When Ge₂Ir₃SiTa₃ (#189) is calculated with WC, the theoretical VBM–CBM gap is 0.00 eV.
When GdCoPbSi2 (Aem2) (at 2.5 GPa) is calculated with BEEF-vdW, the theoretical VBM–CBM gap is 0.00 eV.
When Au₃SbSr₄ (#139) ((001) plane strained biaxially by -1%) is calculated with BLYP, the theoretical VBM–CBM gap is 0.00 eV.
When Mg3Y2Co2 (C2/m) (+4.5% biaxial strain in the (010) plane) is calculated with mBEEF, the theoretical VBM–CBM gap is 0.00 eV.
We ran HSE06 on TaAg8 (I4/mmm) (+0.8% biaxial strain in the (001) plane) and found that its theoretical VBM–CBM gap is 0.00 eV.
When Al₄As₆Ga₃Sb (#44) is calculated with HSEsol, the theoretical VBM–CBM gap is 1.46 eV.
When Ge₃S₃Sc₂Te₃ (#160) is calculated with MS1, the theoretical VBM–CBM gap is 0.00 eV.
We ran r²SCAN+D3(BJ) on calcium orthostannate (Ca₂SnO₄) (#55) ((100) plane strained biaxially by +3%) and found that its theoretical VBM–CBM gap is 3.18 eV. Measurements on unstrained Ca2SnO4 (Pbam) find a band gap of 5.05 eV.
When xenon (Xe) (#194) (pressurized to 6 GPa) is calculated with DD-RSH-CAM, the theoretical VBM–CBM gap is 9.29 eV. In experiments on Xe (solid) at ambient pressure, the band gap is 9.28 eV (ionization to conduction band bottom).
When SnW2S8 (P-3m1) is calculated with SOGGA, the theoretical VBM–CBM gap is 0.00 eV.
We ran HSE12 on GeIr₂Zn (#225) and found that its theoretical VBM–CBM gap is 0.00 eV.
When zinc germanium nitride (ZnGeN₂) (#160) is calculated with M11-L, the theoretical VBM–CBM gap is 0.00 eV. In the lab, ZnGeN2 (orthorhombic, Pna21) shows a band gap of 3.3 eV (direct).
We ran DD-RSH-CAM on Pb9Sb8S21 (C2/c) (+1.12% shear strain between [100] and [010]) and found that its theoretical VBM–CBM gap is 2.21 eV. When unstrained Pb9Sb8S21 (C2/c) is measured, the band gap is 1.5 eV (powder, diffuse reflectance absorption edge).
We ran HSE06 on As₄LaSc₃Se₄ (#6) and found that its theoretical VBM–CBM gap is 0.38 eV.
When aluminum monoselenide (AlSe) (#225) (constrained to the InSe lattice) is calculated with HSE06, the theoretical VBM–CBM gap is 0.00 eV.
We ran LDA on C36H32O4 (P-1) (at 3 GPa) and found that its theoretical VBM–CBM gap is 3.11 eV.
When ordered Mg₀.₅Zn₀.₅S (#156) is calculated with evGW0@r²SCAN, the theoretical VBM–CBM gap is 4.42 eV.
We ran TM on ordered In₀.₄Al₀.₆N (#12) and found that its theoretical VBM–CBM gap is 2.18 eV.
We ran PBEsol+DMFT on RuCo2CuAl4 (R-3m) and found that its theoretical VBM–CBM gap is 0.00 eV.
When C₅TaZr₄ (#87) is calculated with LDA, the theoretical VBM–CBM gap is 0.00 eV.
We ran HSE06 on CrSe₄Te₂W₂ (#156) (pressurized to 6 GPa) and found that its theoretical VBM–CBM gap is 1.09 eV.
We ran HSE06 on Au₂NiSn₄ (#166) and found that its theoretical VBM–CBM gap is 0.00 eV.
We ran r²SCAN+rVV10 on ZrCr2AlC2 (P63/mmc) (on the lattice of TiCr2AlC2) and found that its theoretical VBM–CBM gap is 0.00 eV.
We ran GGA-PBEsol on FeAlSn (I4mm) (+1.5% biaxial strain in the (001) plane) and found that its theoretical VBM–CBM gap is 0.00 eV.
When HfSeTe (#11) is calculated with HSE06+D3(BJ), the theoretical VBM–CBM gap is 0.32 eV.
When CdGeTe (#156) is calculated with r²SCAN+rVV10, the theoretical VBM–CBM gap is 0.00 eV.
We ran r²SCAN on AlIrNbNi (#131) and found that its theoretical VBM–CBM gap is 0.00 eV.
When K2Li4SbAs (Pmm2) (+1.5% biaxial strain in the (001) plane) is calculated with HSE06, the theoretical VBM–CBM gap is 1.33 eV.
When Co₃Cu₅Pt₄ (#156) is calculated with HSE06 (remark: doubtful: the cell isn't fully relaxed), the theoretical VBM–CBM gap is 0.00 eV.
When C₂Ga₂TiZr₃ (#156) is calculated with GGA-PBEsol, the theoretical VBM–CBM gap is 0.00 eV.
We ran HSE06 on In5GaSb6 (C222) (+3% biaxial strain in the (010) plane) and found that its theoretical VBM–CBM gap is 0.00 eV.
We ran HSE06+D3 on rhombohedral S (R-3) (+0.75% biaxial strain in the (0001) plane) and found that its theoretical VBM–CBM gap is 3.40 eV. In experiments on unstrained S (Fddd), the band gap is 2.65 eV (298 K).